In the lab, unstrained AgCuS (room-temperature orthorhombic (beta), Cmc21) shows a band gap of 1.25 eV (powder, 300 K, diffuse reflectance). Calculations on AgCuS (space group Cmcm) (-1% biaxial strain in the (001) plane) with PBEsol+D3 (remark: doubtful: it relaxed to a cell whose proportions differ from the given one's by over 8%) yield a calculated Eg^dir of 1.048 eV.

Calculations on Pt3S5Se (space group R3) with HSE06 yield a calculated Eg^dir of 1.518 eV.

With r2SCAN, we obtain for Sr2Ti3O8 (space group C2/m) an onset energy of strong light absorption (abs. coeff. 10/μm) of 3.813 eV, a R at 589 nm of 14.92 %, a RI at 589 nm of 2.259, a k (589 nm) of 0.000, a RI at 193 nm of 2.489 and a k (193 nm) of 0.958.

Measurements on unstrained NbCrN (P4/nmm) find a volume of 11.36 Å³/atom (diffraction). With r2SCAN, we obtain for NbCrN (space group P4/nmm) (+0.5% uniaxial strain along [110]) an atomic volume of 11.1 Å^3/atom.

Calculations on Ba3Sr5Ti8O24 (space group P4/mmm) (-1.5% biaxial strain in the (110) plane) with r2SCAN yield a unit-cell parameter a of 7.869 Å, a unit-cell parameter c of 7.771 Å, a ρ_calc of 5.582 g/cm3, a mean nearest-neighbour distance of 2.101 Å, a distance from strontium to the closest atom in its first coordination shell of 2.718 Å and a largest Sr–ligand distance in the first coordination shell of 2.844 Å.

Calculations on BiGaSeO6 (space group P312) with PET-OMAD-S+D3(BJ) (machine-learned potential) yield an isotropic shear modulus μ (Hill approximation) of 69.02 GPa, a modulus of elasticity (Hill average) of 180.1 GPa, an elastic tensor component C11 of 282.2 GPa, an elastic tensor component C12 of 133.9 GPa, an elastic tensor component C13 of 96.19 GPa and an elastic tensor component C33 of 198.5 GPa.

Calculations on WIrNi4 (space group F-43m) with optB88-vdW yield a density of states within about 0.2 eV of the Fermi energy of 1.056 states/eV per atom.

With PBEsol, we obtain for PbTi3O7 (space group P21/m) (+3% uniaxial strain along [010], other dimensions held) a ΔE vs. the undeformed cell of 9.474 meV atom⁻¹ and a tension-positive uniaxial stress of 8.336 GPa.

Calculations on AlGaTe3 (space group Pmm2) with MGGAC yield a calculated Eg^dir of 1.388 eV.

Calculations on C3F6 (space group P-1) (at 4 GPa) with r²SCAN+D3(BJ) yield an atomic volume of 10.3 Å^3/atom.

Calculations on Na3LaAs2 (space group P-3m1) with PET-MAD-S 1.6 (machine-learned potential) yield an isotropic shear modulus μ (Hill approximation) of 31.33 GPa, a modulus of elasticity (Hill average) of 75.84 GPa, an elastic tensor component C11 of 96.82 GPa, an elastic tensor component C12 of 31.76 GPa, an elastic tensor component C13 of 17.07 GPa and an elastic tensor component C33 of 73.97 GPa.

Calculations on Cd4SSe3 (space group Pmm2) (on the lattice of Hg4SSe3) with r²SCANh yield a calculated Eg^dir of 1.587 eV.